Calculated properties

r²SCAN predicts that Sc<sub>3</sub>TlB in #221 has a calculated band gap of 0.0 eV.
r²SCAN predicts that Ca<sub>2</sub>Au<sub>2</sub>In in #15 has a calculated band gap of 0.0 eV.
r²SCAN gives KLuCdF<sub>6</sub> in #147 a calculated band gap of 5.2 eV.
PBE predicts that Rb<sub>2</sub>CoO<sub>3</sub> in #63 has a calculated band gap of 0.6 eV.
HSE06 predicts that gallium monoxide in #194 has a calculated band gap of 2.3 eV.
DD-RSH-CAM with spin-orbit coupling gives matlockite (PbClF) in P4/nmm a calculated band gap of 5.1 eV. Measurements on it find a band gap of 5.2 eV (single crystal, reflection spectroscopy).
HSE06 predicts that fergusonite holmium tantalate in #15 (remark: 4f levels left out) has a calculated band gap of 5.7 eV.
HSEsol predicts that Li<sub>4</sub>BaSrTe<sub>4</sub> in #164 has a calculated band gap of 2.7 eV.
r²SCAN predicts that Mg2Rh4Sn3 in R-3m has a calculated band gap of 0.0 eV.
r²SCAN gives Li<sub>2</sub>Ag<sub>5</sub>F<sub>12</sub> in #2 a calculated band gap of 1.0 eV.
r2SCAN+U gives Na<sub>2</sub>CoF<sub>4</sub> in #55 a calculated band gap of 3.9 eV.
HSE06 gives Na<sub>4</sub>ZnAs<sub>2</sub> in #166 a calculated band gap of 1.2 eV.